Computed values

Formula & Space group & Case & Functional & Remark & Result & experiment \\
\hline
barium calcium gallium oxide BaCaGa$_4$O$_8$ & Imm2, #44 & - & r²SCAN & without LO-TO splitting & highest zone-center phonon frequency 781 cm⁻¹ & - \\
Au5Sn & R32 & +1.5% uniaxial strain along [0001], other dimensions held & HISS & - & density of states within about 0.2 eV of the Fermi level 0.196 states/eV per atom & - \\
KNaAl2Po3Te & C2 & - & HSE06 & - & formation energy -0.71 eV per atom & - \\
Zn-Cu-Al compound ZnCuAl & Ama2, #40 & on the lattice of AuCuAl & WC & - & density of states within about 0.2 eV of the Fermi level 0.213 states/eV per atom & - \\
BeCdZn2Te4 & P-4m2 & - & PBEsol & - & volume 27.8 Å³ per atom & - \\
Pd-Cu compound Pd$_2$Cu$_3$ & C2/m, #12 & - & PBEsol & - & lowest optical phonon at the zone centre (negative if imaginary) 138.5 cm⁻¹; electron-phonon coupling constant λ 0.086; electrons' mean free path at 300 K 40.96 nm & - \\
C11b Ti$_2$Pd & - & - & HSE06 & without LO-TO splitting & highest zone-center phonon frequency 329 cm⁻¹ & - \\
calcium manganese fluoride CaMnF$_6$ & R-3, #148 & - & PBEsol+SOC & - & theoretical band gap 2.36 eV & - \\
manganese nickel palladium oxide MnNiPdO$_6$ & P312, #149 & - & LDA & doubtful: it includes the strain energy of another functional's geometry & formation energy -1.14 eV per atom & - \\
GaAl$_3$P$_3$Sb & Cm, #8 & -3% uniaxial strain along [010], other dimensions held & HSE06 & - & theoretical band gap 0.87 eV & - \\
molybdenum bromide MoBr$_6$ & P-31m, #162 & - & PBEsol+DMFT & - & largest lasting moment of a d shell in the paramagnet 0.000 μB; largest instantaneous moment of a d shell 1.771 μB & - \\
lead oxide PbO$_2$ & I4/m, #87 & - & HSE06 & - & lattice constant a 11.17 Å; lattice constant c 3.349 Å; density 7.608 g/cm³; mean distance to the nearest neighbour 2.153 Å & PbO2 (P42/mnm): density = 9.38 g/cm³ (given as specific gravity) \\
Mo4CoP & I422 & - & r2SCAN+SOC & - & density of states within about 0.2 eV of the Fermi level 0.882 states/eV per atom & - \\
Mg3Sc4Ta & P4/mmm & - & HISS & - & theoretical band gap 0.00 eV & - \\
Fe-Au-Cu compound FeAu$_2$Cu & P4/mmm, #123 & - & TM & - & formation energy 0.07 eV per atom & - \\
B4 ZnO & - & -1% uniaxial strain along [1-100] & HISS & without LO-TO splitting & highest zone-center phonon frequency 579 cm⁻¹ & ZnO (P63mc): highest zone-centre phonon = 552 cm⁻¹ (the silent B1 mode, at 10 K, by inelastic neutron scattering, on a single crystal) \\